Calculated properties

Calculations on rocksalt scandium monosulphide with BLYP yield a cell volume per atom of 19 Å³ per atom. Experimentally, ScS (Fm-3m) has a volume of 17.23 Å³/atom (diffraction).
Calculations on 2H-metallic silver with MACE-MPA-0 (machine-learned potential) yield a cell volume per atom of 18 Å³ per atom. In the lab, it shows a volume of 17.81 Å³/atom (diffraction).
Calculations on Be2GaTi3 (P-3m1, #164) with r2SCAN yield a cell volume per atom of 14 Å³ per atom.
Calculations on NaLiO (F-43m) with PBEsol yield a cell volume per atom of 11 Å³ per atom.